When a (100) film of LaNi2Si2 (about 8 Å thick (on the ordered crystal's own axes), with Sr for the outermost La) is calculated with GGA-PBEsol (remark: doubtful), the density of states within about 0.2 eV of the Fermi energy is 0.579 states/eV per atom.
When cubic ZnSc2N2F2 (space group No. 216) is calculated with GGA-PBE, the electron effective mass is 0.24 m_e.
When a Cu_Ir center in orthorhombic NiIrSi2 (space group No. 31) (12.5% Cu substitution) is calculated with GGA-PBEsol, the density of states within about 0.4 eV of the Fermi energy is 0.223 states/eV per atom.
We ran GGA-PBE on an orthorhombic Ba2PdO3(100) slab (space group No. 71) (7.7 Å thick film) and found that its mean NN distance is 2.190 Å, its z_max − z_min of the slab's atomic positions is 6.010 Å and its minimum nearest-neighbour distance is 2.080 Å.
When Bi substituting for Se in In2TeSe (space group R3m) (1 in 7) is calculated with PBE+D3(BJ), the calculated occupied-unoccupied gap is 0.000 eV.
We ran GGA-PBE on a (10-10) thin film of SnCu (slab thickness of about 11 Å) (remark: doubtful) and found that its density of states within about 0.2 eV of the Fermi energy is 0.463 states/eV per atom.
When a cubic MnZn(110) slab (space group No. 221) (17.0 Å thick film) is calculated with GGA-PBE (remark: not the ground state), the mean NN distance is 2.587 Å, the z_max − z_min of the slab's atomic positions is 15.08 Å and the minimum nearest-neighbour distance is 2.585 Å.
When orthorhombic ordered Si0.5Ge0.5O2 (space group No. 65) is calculated with GGA-PBEsol, the G_Hill is 166.5 GPa and the Young's modulus (Voigt–Reuss–Hill average) is 412.0 GPa.
We ran SevenNet-l3i5 (machine-learned potential) on tetragonal ordered NaMnAs0.5Sb0.5 (space group No. 99) (remark: not the ground state; doubtful: it relaxed to a cell whose proportions differ from the given one's by over 8%) and found that its formation energy per atom is -0.23 eV/atom.
We ran MACE-MPA-0 (machine-learned potential) on a rhombohedral aluminum(III) oxide(11-20) slab (space group No. 160) (6.0 Å thick film) and found that its surface energy σ is 1.03 J/m². Experimentally, Al2O3 (phase not stated) has a mean surface energy of 0.905 J/m² (face).
We ran HSEsol on a wurtzite indium mononitride(10-10) slab (space group No. 186) (6.1 Å thick film) and found that its calculated E_gap is 1.34 eV. Experiment gives bulk InN (P63mc) a band gap of 0.7 eV (photoluminescence).
When a Mn_Zn center (site 3 of 3) in trigonal ordered Mg0.5Zn0.5O (space group No. 156) (16.7% Mn substitution) is calculated with LDA, the total magnetization of the cell is 4.94 μ_B and the largest single-site spin moment (m_max) is 4.442 μ_B.
We ran PET-OMat-S (machine-learned potential) on LiAsSe2 (space group Cc) and found that its volume per atom is 22.7 A^3/atom. In the lab, it shows a volume of 21.74 Å³/atom (100 K, diffraction).
When NiSi2 (space group Fm-3m) is calculated with SCAN, the density of states within about 0.2 eV of the Fermi energy is 0.276 states/eV per atom and the average electron speed at the Fermi level is 6.691 10⁵ m/s.
When hexagonal ThCoPb (space group No. 189) is calculated with r²SCAN, the density of states within about 0.4 eV of the Fermi energy is 0.455 states/eV per atom.
We ran MACE-MPA-0 (machine-learned potential) on a Mo_Nb center in hexagonal LuNbSe4 (space group No. 187) (-1% (0001) epitaxial strain, dopant fraction 1/4) (remark: doubtful: it includes the strain energy of another functional's geometry) and found that its substitutional energy is 0.59 eV.
We ran r²SCAN on a neutral V_H center in hexagonal Sc2H3P3O9 (space group No. 176) (supercell of 34 atoms) and found that its total magnetization of the cell is 1 μ_B and its largest single-site spin moment (m_max) is 0.102 μ_B.
When cubic ordered Al0.25Ga0.75N (space group No. 215) is calculated with SevenNet-l3i5+D3(BJ) (machine-learned potential), the volume per atom is 11.2 A^3/atom.
We ran GGA-PBE on the (10-10) surface of Sn3SeTe2 (space group P-3m1) (7.6 Å film) (remark: doubtful: it includes the strain energy of another functional's geometry) and found that its surface energy σ is 0.23 J/m².
We ran GGA-PBE on a neutral C_i center in hexagonal zinc monoselenide (36-atom host supercell, Zn-rich regime) and found that its E_f is 5.17 eV.
We ran HSE03 on trigonal magnesium tin nitride (space group No. 156) and found that its calculated minimum direct band gap is 0.431 eV. Experiment gives MgSnN2 (alloy, Fm-3m) a band gap of 2.3 eV.
When a monoclinic niobium diarsenide(100) slab (space group No. 12) (16.2 Å thick film) is calculated with LDA, the workfunction is 4.88 eV.
We ran HSE06 on a trigonal Al3P2As(11-20) slab (space group No. 156) (3.9 Å thick film) and found that its CBM depth below vacuum is 3.49 eV.
When monoclinic ordered Sb2S0.5Se1.5Te (space group No. 8) is calculated with r²SCAN+D3(BJ), the average interlayer spacing is 9.790 Å.